CaMnSb2 (space group No. 129), (100) facet, 10.7 Å thick layer | PBEsol (remark: not the ground state) | mean distance to the nearest neighbour: 2.792 Å | distance between the film's outermost nuclei: 8.801 Å | shortest distance between two atoms: 2.472 Å
RhCu4Al5 (space group P4/m) | r²SCAN+rVV10 | volume: 12.9 Å³ per atom
SrAu2Ga2Sn, (11-20)-oriented film, ≈9 Å thick, Au → Cu substitution at the outermost Au sites | r2SCAN | work function: 3.71 eV
MnFe3CoPd2Ni (space group No. 12) | r2SCAN | density of states within about 0.4 eV of the Fermi level: 0.725 states/eV per atom | spin polarisation near the Fermi level: -63.23 % | largest spin moment on one atom: 3.682 μB
scheelite CaWO4, substitutional Rh impurity at the W site, with 12.5% rhodium | rVV10 | net spin moment of the cell: 1.004 μB | largest spin moment on one atom: 0.408 μB
YTl2GaI6 (space group No. 146), neutral interstitial H atom, 30-site supercell | PBEsol | theoretical widest gap near the Fermi level: 1.150 eV | theoretical gap between filled and empty levels: 0.373 eV
Ta2VO6 (space group P42/mnm), Te substituting for Ta, 12.5% Te | HSE06 (remark: not the ground state; doubtful) | theoretical widest gap near the Fermi level: 1.145 eV
VOBr2 (space group Immm) | LDA+U | largest spin moment on one atom: 1.136 μB
Mg4Pt2GaSi (space group P-6m2), (11-20) surface, 6.5 Å film | HSE06 (remark: doubtful: it includes the strain energy of another functional's geometry) | surface energy: 1.22 J/m²
bcc Nb | PBEsol | volume: 17.5 Å³ per atom [measured: volume = 18.07 Å³/atom (diffraction)]
Ta2SnO6 (space group C2/c), Cr substituting for Ta, 1 in 8 | RS-DDH | theoretical widest gap near the Fermi level: 1.223 eV | theoretical gap between filled and empty levels: 0.633 eV | net spin moment of the cell: 1 μB | largest spin moment on one atom: 1.950 μB
orthorhombic BaSi2, substitutional Zn impurity at the Si site (site 1 of 3), on 1 of 32 sublattice sites | HSE06 | theoretical widest gap near the Fermi level: 1.010 eV | theoretical gap between filled and empty levels: 1.010 eV [measured: undoped BaSi2 (orthorhombic, BaSi2 type, Pnma): band gap = 1.3 eV (300 K, indirect; one of two listed values)]
CdGa2SnO6 (space group No. 15), (001) facet, 11.1 Å thick layer | r²SCAN-L | electron affinity: 5.08 eV
Mg3ZnO4 (space group No. 129), (100) facet, 7.5 Å thick layer | PBEsol+D3(BJ) (remark: doubtful: it includes the strain energy of another functional's geometry) | surface energy: 2.89 J/m²
Ba2LaO3, (001)-oriented film, ~12 Å thick, indexed on the ordered crystal's axes | r2SCAN | density of states within about 0.2 eV of the Fermi level: 0.331 states/eV per atom
Rh2Co3Ru (space group No. 2) | SevenNet-l3i5 (machine-learned potential) (remark: doubtful: it relaxed to a cell whose proportions differ from the given one's by over 8%) | shear modulus (Hill average): 63.88 GPa | Young's modulus (Hill average): 176.6 GPa | Poisson's ratio (Hill average): 0.383 | longitudinal speed of sound in a polycrystal: 5.612 km/s | transverse speed of sound in a polycrystal: 2.448 km/s | elastic Debye temperature: 354.1 K
BeZnTe2 (space group Cm), (010) surface, 4.1 Å film | PBEsol | ionization potential: 5.48 eV
Han purple (BaCuSi2O6) (space group No. 139) | r2SCAN | lattice constant a: 7.116 Å | lattice constant c: 10.97 Å
MnNi4Ge, (100)-oriented film, film thickness ~11 Å, plane indexed on the ordered lattice, Au replacing the outermost Ni atoms | r2SCAN | density of states within about 0.2 eV of the Fermi level: 0.467 states/eV per atom | spin polarisation near the Fermi level: -19.46 % | largest spin moment on one atom: 4.023 μB
Cs3AuO (space group No. 194) | HSE06 | theoretical band gap: 2.53 eV
SrCa2Al (space group P4/mmm), neutral Sr vacancy, 32-atom cell | BEEF-vdW | density of states within about 0.4 eV of the Fermi level: 0.983 states/eV per atom
TaVB4 (space group No. 191), (11-20) facet, 4.6 Å thick layer | r²SCAN+D3(BJ)-ATM+SOC | work function: 5.29 eV
HfZrN2 (space group No. 150) | HSE06 (remark: doubtful: it includes the strain energy of another functional's geometry) | formation energy: -1.59 eV per atom
tetragonal BaTiO3 (space group No. 99), substitutional W impurity at the Ti site, on 1 of 8 sublattice sites | HSE06 (remark: doubtful) | net spin moment of the cell: 0.500 μB | largest spin moment on one atom: 0.141 μB